Calculated properties

Li3AlCrN4 [No. 82] by DFT-r2SCAN → volume per atom 10 Å³/atom
MgHfF6 [No. 84] by DFT-r2SCAN → volume per atom 11 Å³/atom
SbPoCl [No. 186] by r²SCAN+rVV10 → theoretical density 6.38 g/cm^3, ΔE vs. competing phases -9 meV atom⁻¹, E_coh 2.70 eV/atom
ZnSc2Se4 [Fd-3m] by DFT-HSE06 → calculated smallest direct band-gap energy Eg,dir 0.99 eV; vs observed: band gap = 1.33 eV (powder, band-to-band photoluminescence peak)
LiBeP [No. 186] by LAK → theoretical density 2.16 g/cm^3, ΔE vs. competing phases 56 meV atom⁻¹; vs observed: LiBeP (anti-PbFCl type, P4/nmm): density = 1.98 g/cm³
Li4Cr3F12 [No. 48] by r²SCAN+U → volume per atom 11 Å³/atom
NaMnAsPO7 [No. 1] by PBE+U → calculated band gap 1.0 eV
LiMnO(SO4) [No. 2], element: Li by r²SCAN+U → average binding energy of the Li atoms 4.63 eV/atom, average voltage for complete lithium deintercalation 4.63 V, ΔV/V0 on Li insertion (V0 = volume of the Li-free host) 5.9 %, voltage averaged over the extraction of all lithium 4.63 V
YMnO4 [No. 141] by DFT-PBE → volume per atom 13 Å³/atom
Fe7O10 [No. 8] by r²SCAN+U → formation energy -1.6 eV/atom
Re5Os2B4 [No. 166] by DFT-r2SCAN → shear modulus μ 225 GPa, Young's modulus 563 GPa
vanadium tetrachloride (VCl4) [No. 10], u: 4.7, double counting: following, kelvin: 600 by PBEsol+DMFT at 600 K with U = 4.7 eV, paramagnetic → gap in the paramagnetic DMFT spectral function 0.4 eV, largest persistent on-site moment along one axis in the paramagnetic DMFT solution 1.1 μB, largest unscreened (instantaneous) local moment along one axis within DMFT 1.75 μB
LaMgBeH7 [No. 8] by DFT-r2SCAN → theoretical density 2.96 g/cm^3, E_coh 2.92 eV/atom
TiAsSe [No. 129] by r²SCAN+rVV10 (remark: the magnetic order is undecided) → magnetic moment per atom 0.1 μB per atom
Ti2Ag [I4/mmm] by DFT-r2SCAN → shear modulus μ 49 GPa, Young's modulus 130 GPa
ScRh3B [No. 83] by DFT-r2SCAN → volume per atom 14 Å³/atom; vs observed: ScRh3B (Pm-3m): volume = 13.56 Å³/atom (diffraction)
RbBi2F7 [No. 164] by DFT-HSE06 → calculated smallest direct band-gap energy Eg,dir 6.79 eV
Li2SiN2 [No. 19] by DFT-r2SCAN → volume per atom 10 Å³/atom
Ca5(BO3)3F [No. 8] by DFT-PBE → theoretical density 2.82 g/cm^3, ΔE vs. competing phases -13 meV atom⁻¹, E_coh 6.20 eV/atom
Sr2MnRu3Ge4 [No. 5] by DFT-PBE → formation energy -0.4 eV/atom
Nb5O11 [No. 115] by DFT-r2SCAN → magnetic moment per atom 0.1 μB per atom
K2CuNiF6 [No. 139] by r²SCAN+U → formation energy -2.5 eV/atom
Cs2Pb2O3 [No. 166], gap: HSE06, wavelength: 589, thickness: 500 by r²SCAN+rVV10 with independent particles and HSE06's gap, where absorption reaches 1 per μm → optical absorption edge taken at α = 1 μm⁻¹ 2.00 eV
KAg2CuO4 [No. 123] by DFT-r2SCAN → theoretical density 5.11 g/cm^3, ΔE vs. competing phases 58 meV atom⁻¹, E_coh 3.33 eV/atom, electronic density of states at the Fermi level N(EF) 0.19 per eV per atom
BeMnO2 [No. 122] by PBE+U → maximum local magnetic moment 4.02 μB, Js 0.00 T, energy of the lowest non-ferromagnetic order relative to the ferromagnetic state -169 meV per magnetic atom
TiNBr [Pca21], gap: HSE06, wavelength: 589, thickness: 500 by r²SCAN+rVV10 with independent particles and HSE06's gap → independent-particle electronic dielectric constant 4.96
HfTaSe [P4/mmm] by r²SCAN+rVV10 → formation energy -0.9 eV/atom
LuCr2Ga4 [I4/mmm], double counting: fixed, kelvin: 600 by PBEsol+DMFT at 600 K with a fixed double counting, paramagnetic → gap in the paramagnetic DMFT spectral function 0.0 eV, m*/m_DFT from DMFT 3.4, γ_DMFT per f.u. 45.6 mJ/(mol K²), largest persistent on-site moment along one axis in the paramagnetic DMFT solution 1.9 μB, largest unscreened (instantaneous) local moment along one axis within DMFT 2.80 μB
TiReSi4 [P6222] by DFT-r2SCAN → formation energy -0.4 eV/atom
BaPbTe2 [No. 166] by r²SCAN+rVV10 → theoretical density 6.42 g/cm^3, ΔE vs. competing phases 33 meV atom⁻¹, E_coh 3.83 eV/atom
Eu2YBe2Si4 [No. 65] by DFT-r2SCAN → maximum local magnetic moment 6.69 μB, Js 0.98 T, modulus of the electron spin polarization P(EF) 47 %, energy of the lowest non-ferromagnetic order relative to the ferromagnetic state 7 meV per magnetic atom
NdRu3B2 [No. 191] by DFT-r2SCAN → theoretical density 9.68 g/cm^3, ΔE vs. competing phases 38 meV atom⁻¹, electronic density of states at the Fermi level N(EF) 0.62 per eV per atom